Pt₃Ga₂Sn₂ (Cm, No. 8); SevenNet-l3i5 (machine-learned potential); volume: 19.6 Å3/atom
diamond (C), -1% axial strain in the [001] direction; MACE-MPA-0 (machine-learned potential); volume: 5.7 Å3/atom; vs observed: unstrained C (Fd-3m): volume = 5.67 Å³/atom (323 K, diffraction)
PrAg2Si2 (I4/mmm); PBE; volume: 19.4 Å3/atom; vs observed: volume = 19.15 Å³/atom (diffraction)
HfTiGe₂ (Cmmm, No. 65), (100) plane strained biaxially by +2.25%; PET-MAD-S 1.6 (machine-learned potential); volume: 17.7 Å3/atom
SnSi₂O₆ (C222, No. 21); r2SCAN; volume: 16.1 Å3/atom
In₄NP₃ (R3m, No. 160); GFN1-xTB (tight binding); volume: 24.4 Å3/atom
Ba2As2O5 (P21/c); PBE; volume: 18.5 Å3/atom
Sn₃Sb₂Te₆ (C2/m, No. 12), (010) plane strained biaxially by +0.5%; PET-OMAD-S (machine-learned potential); volume: 31.9 Å3/atom
Ag₃Ni₃CrO₈ (R3̄m, No. 166); PBE+U; volume: 12.6 Å3/atom
Ga₂AlSb₃ (P6₃mc, No. 186); PET-OMat-S (machine-learned potential); volume: 30.1 Å3/atom
Co₃NiSi₈ (Pmmm, No. 47); PBE; volume: 12.9 Å3/atom
21R-ZnS (R3m), started as R3m (form 1); r2SCAN; volume: 19.6 Å3/atom; vs observed: ZnS (4-layer polytype, P63mc): volume = 19.81 Å³/atom (diffraction)
Ba₂LaTaO₆ (P4/mmm, No. 123); TPSS; volume: 16.8 Å3/atom
CuTlF₄ (R3̄m, No. 166); PBEsol; volume: 12.9 Å3/atom
hexagonal-diamond Ge (P6₃/mmc, No. 194), (101̄0) plane strained biaxially by -0.8%; MACE-MPA-0+D3(BJ) (machine-learned potential); volume: 22.7 Å3/atom; vs observed: unstrained Ge (Fd-3m): volume = 22.63 Å³/atom (diffraction)
antifluorite Na₂Te, +0.8% axial strain in the [111] direction; PBE; volume: 33.1 Å3/atom; vs observed: unstrained Na2Te (Fm-3m): volume = 32.60 Å³/atom (diffraction)
defect chalcopyrite CdIn2Te4 (I-4), -0.8% uniaxial strain along [001]; SevenNet-l3i5 (machine-learned potential); volume: 37.4 Å3/atom; vs observed: unstrained CdIn2Te4 (I-4): volume = 34.10 Å³/atom (diffraction)
Hg3SeTe2 (P-3m1); PBE; volume: 27.7 Å3/atom
DyHf₂Zr (Pmm2, No. 25); MACE-MPA-0 (machine-learned potential); volume: 24.3 Å3/atom
Pb₃ZrSn₂O₉ (P4/mmm, No. 123); r2SCAN; volume: 13.9 Å3/atom
MgZnO₂ (R3̄m, No. 166); PBEsol; volume: 9.7 Å3/atom
WMo₃Te₈ (P6̄m2, No. 187); rVV10; volume: 26.6 Å3/atom
Ba₂BiNbO₆ (P4/mmm, No. 123), external pressure of 8 GPa; PBE; volume: 15.2 Å3/atom
Mg₅S₃Se₂ (R3m, No. 160); PBEsol; volume: 23.9 Å3/atom